DFT results

We ran LDA on KNO3 phase IV (Pnma) and found that its volume is 13.9 Å^3/atom. Experiment gives KNO3 (Pnma) a volume of 15.96 Å³/atom (298 K, diffraction).